Calculated properties

TiNbAl6 [C2/m]
functional: PET-OMat-S (machine-learned potential)
formation energy: -0.41 eV atom⁻¹

gamma-SnCu3
functional: PBE
V/N: 14.7 Å³ per atom
measured: SnCu3 (Cmcm): volume = 14.29 Å³/atom (293 K, diffraction)

NiAs-type MnSe [P63/mmc], +2% biaxial strain in the (0001) plane
functional: PBE0
theoretical minimum direct band gap: 3.103 eV
maximum local spin moment: 4.430 μB
measured: MnSe (F-43m): band gap = 3.4 eV (film)

Mo2W2Nb [Fmmm, #69], +2% biaxial strain in the (100) plane
functional: PBE
DOS within ~0.2 eV of EF: 0.499 states/eV per atom

NbZrO4 [P-4m2, #115]
functional: PBEsol
remark: doubtful: it includes the strain energy of another functional's geometry
formation energy: -2.94 eV atom⁻¹

LiMgF2 [P4/mmm], at 10 GPa
functional: r2SCAN+D3(BJ)
theoretical band gap: 0.00 eV

Si5Ge2Sn3 [Cm]
functional: PW91
remark: doubtful: the k-mesh, or the interpolation on it, may be too coarse
DOS within ~0.2 eV of EF: 0.070 states/eV per atom

Al2Tl2SO3 [R-3m, #166], on the lattice of Cs2Al2SO3
functional: PBE0@PBE
theoretical minimum direct band gap: 3.616 eV

Ti2N2O [Cmc2_1, #36]
functional: PBEsol
theoretical minimum direct band gap: 2.187 eV

NbW2GeSi5 [I4mm, #107]
functional: PET-MAD-S 1.6 (machine-learned potential)
bulk modulus K: 183 GPa

CrCuCs4F8 [I4/mcm, #140]
functional: PBE+U
magnetization M: 0.34 μB per atom

AlGaIn2O6 [P-6m2, #187], +1% uniaxial strain along [0001]
functional: PBEsol
theoretical band gap: 1.48 eV

WAs2 [C2/m]
functional: PBE
unit-cell parameter a: 9.166 Å
lattice constant b: 3.350 Å
length of lattice vector c: 7.743 Å
D_calc: 10.68 g/cm³
avg. NN distance rNN: 2.568 Å
cell angle beta (conventional cell): 119.2 deg
measured: a = 9.085, b = 3.318, c = 7.69 Å (powder, X-ray diffraction, on the paper's own axes)

LuNbO4 [P21]
functional: SevenNet-l3i5 (machine-learned potential)
frequency of the lowest Γ-point optical mode (negative values denote imaginary frequencies): 92.61 1/cm

TiZr2HfO8 [P-42m, #111], -0.75% biaxial strain in the (001) plane
functional: PET-OMat-S+D3(BJ) (machine-learned potential)
elastic strain energy: 1.512 meV per atom
mean biaxial stress (tension positive): -3.082 GPa

TiSnBa2O6 [Amm2, #38], +1.5% uniaxial strain along [001]
functional: PBE
remark: doubtful
hole conductivity effective mass (directional harmonic mean): 1.110 m_e

BNT [R3, #146], at 4 GPa
functional: HSEsol
theoretical band gap: 3.77 eV
measured: Bi0.5Na0.5TiO3 (rhombohedral perovskite, R3c) at ambient pressure: band gap = 3.3 eV

WTiN2 [P4/mmm, #123]
functional: SevenNet-l3i5 (machine-learned potential)
formation energy: -0.83 eV atom⁻¹

In3P2As [Pmm2], -2% biaxial strain in the (001) plane
functional: r2SCAN
V/N: 26.1 Å³ per atom

ordered PdGe0.25Si0.75 [Pm, #6], +1.2% biaxial strain in the (001) plane
functional: PBEsol
DOS within ~0.2 eV of EF: 0.235 states/eV per atom
elastic strain energy: 2.858 meV per atom
mean biaxial stress (tension positive): 2.577 GPa

Pb4C3Ge [P-4m2, #115], -3% biaxial strain in the (001) plane
functional: PBEsol
out-of-plane strain ε⊥ for the (001) orientation: 5.611 %

sodium monoxide [Pn-3m, #224], at 2 GPa
functional: LDA
V/N: 18.9 Å³ per atom
measured: Na2O (Fm-3m) at ambient pressure: volume = 14.25 Å³/atom (diffraction)

B2AsSb [R3m]
functional: PBEsol
V/N: 15.8 Å³ per atom

Ag3Pt [Pm-3m], +1.5% biaxial strain in the (001) plane
functional: PET-OMAD-S (machine-learned potential)
elastic strain energy: 2.244 meV per atom
mean biaxial stress (tension positive): 1.487 GPa

wurtzite HgTe [P63mc]
functional: MACE-MPA-0 (machine-learned potential)
frequency of the lowest Γ-point optical mode (negative values denote imaginary frequencies): 24.06 1/cm

beta-trisilicon tetranitride, -0.5% biaxial strain in the (0001) plane
functional: PBEsol
V/N: 10.4 Å³ per atom
measured: unstrained Si3N4 (P63/m): volume = 10.39 Å³/atom (150 K, diffraction)

NiPd2PtGe4 [Pm, #6], -1.5% biaxial strain in the (001) plane
functional: PBE
DOS within ~0.2 eV of EF: 0.352 states/eV per atom
elastic strain energy: 3.871 meV per atom
mean biaxial stress (tension positive): -2.580 GPa

alpha-caustic soda
functional: PBE
longest Na bond length in the first coordination shell: 2.446 Å

KBa2V2O7 [I4mm]
functional: PBE+U
maximum local spin moment: 0.680 μB

zinc monosulfide [R3m, #160]
functional: PBEsol
frequency of the lowest Γ-point optical mode (negative values denote imaginary frequencies): 55.23 1/cm

ordered InTe0.5Se0.5 [Cm, #8], -1.6% uniaxial strain along [100]
functional: MACE-MPA-0+D3(BJ) (machine-learned potential)
elastic strain energy: 1.193 meV per atom
uniaxial tensile stress (negative in compression): -0.724 GPa

magnesium germanium nitride [P3m1, #156]
functional: SevenNet-l3i5 (machine-learned potential)
bulk modulus K: 136 GPa